DFT results

orthorhombic TiCu₂BaS₄ (I222) by sX-LDA → calculated bandgap energy 1.88 eV
orthorhombic TaTiCrC₃ (Imm2), on the lattice of CrZrTaC3 by PBEsol+DMFT → calculated bandgap energy 0.00 eV
orthorhombic Al₄GaAs₄Sb (Imm2), +1.5% biaxial strain in the (001) plane by SCAN+rVV10 → calculated bandgap energy 1.13 eV
monoclinic NaSbTe₂ (C2/c) by PBEsol+D3 → calculated bandgap energy 0.00 eV [expt.: NaSbTe2 (alloy, Fm-3m): band gap 0.47 eV]